DFT-r2SCAN predicts that Hf₄Zr₃SbO₁₆ (space group No. 1) has a volume of 11 Å^3/atom. r2SCAN+rVV10 predicts that Ag₁₂Ti₅SnS₁₈ (space group No. 20) has a net magnetization of 0.0 μB per atom. DFT-r2SCAN predicts that monoclinic Sm₂O₃ has a modulus of rigidity of 60 GPa and an E-modulus of 158 GPa. In the lab, it shows a shear modulus of 54.8 GPa (polycrystal, room-temperature moduli extrapolated linearly to zero porosity) and a Young's modulus of 150 GPa (polycrystal, fit of published measurements to zero porosity and 0 degC). DFT-r2SCAN predicts that Zn₃Sn₅Ge₂P₆ (space group No. 217) has a volume of 24 Å^3/atom. DFT-r2SCAN predicts that Ta₂₇Re₂₆ (space group No. 221) (spin-unpolarized) has a calculated E_g of 0.0 eV. r2SCAN+U+rVV10 predicts that Tl₂₃Cu₈TcBr₄₈ (space group No. 2) has a calculated density of 6.47 g/cm³, an E_hull (compound itself excluded from the hull) of 22 meV per atom and a D(E_F) of 0.06 per eV per atom. DFT-r2SCAN predicts that CsTi2OTe2 (space group P4/mmm) has a maximum magnetic moment on an individual atom of 0.68 μ_B, a magnetisation μ_0M of 0.00 T, a magnitude of the spin polarisation of the Fermi-level density of states of 0.00 % and a ferromagnetic stabilization energy relative to the lowest competing magnetic order of -41 meV per magnetic atom. r2SCAN+rVV10 gives BaGa₂Te₂Se₂ (space group No. 66) a calculated density of 5.09 g/cm³, an E_hull (compound itself excluded from the hull) of 19 meV per atom and a cohesive energy (E_coh) of 3.76 eV per atom. r2SCAN+rVV10 gives Al2TaSe4 (space group P-3m1) a volume of 23 Å^3/atom. DFT-r2SCAN gives KZnZrF₇ (space group No. 63) a volume of 14 Å^3/atom. DFT-r2SCAN gives Sc₄Co₂GaGe (space group No. 123) a volume of 17 Å^3/atom. DFT-r2SCAN gives LaSbS₃ (space group No. 33) a calculated density of 4.62 g/cm³, an E_hull (compound itself excluded from the hull) of 22 meV per atom and a cohesive energy (E_coh) of 4.44 eV per atom. DFT-r2SCAN gives Y2Zr11C12 (space group P-3) a modulus of rigidity of 145 GPa and an E-modulus of 348 GPa. DFT-r2SCAN predicts that CoAsS (space group No. 198) has an energy cost of the most favourable interchange of two atoms of different species of 4.60 eV. DFT-r2SCAN gives ThVB₂ (space group No. 62) a volume of 14 Å^3/atom. r2SCAN+rVV10 gives BaSrSi₂N₄ (space group No. 36) a modulus of rigidity of 37 GPa and an E-modulus of 99 GPa.